{"compound": "InNbS4", "space_group": "Cmmm, No. 65", "method": "DFT (PBE)", "cell volume per atom [A^3/atom]": 23.1}
{"compound": "LiAuO", "space_group": "Cmme, No. 67", "method": "revPBE", "cell volume per atom [A^3/atom]": 15.6}
{"compound": "Ga2AlP2As", "space_group": "P3m1", "method": "GFN1-xTB (tight binding)", "cell volume per atom [A^3/atom]": 22.4}
{"compound": "BaCu2O2", "space_group": "I41/amd", "system": "-1.5% biaxial strain in the (100) plane", "method": "LDA+U", "cell volume per atom [A^3/atom]": 15.3, "experimental value": "unstrained BaCu2O2 (I41/amd): volume 16.48 Å³/atom (diffraction)"}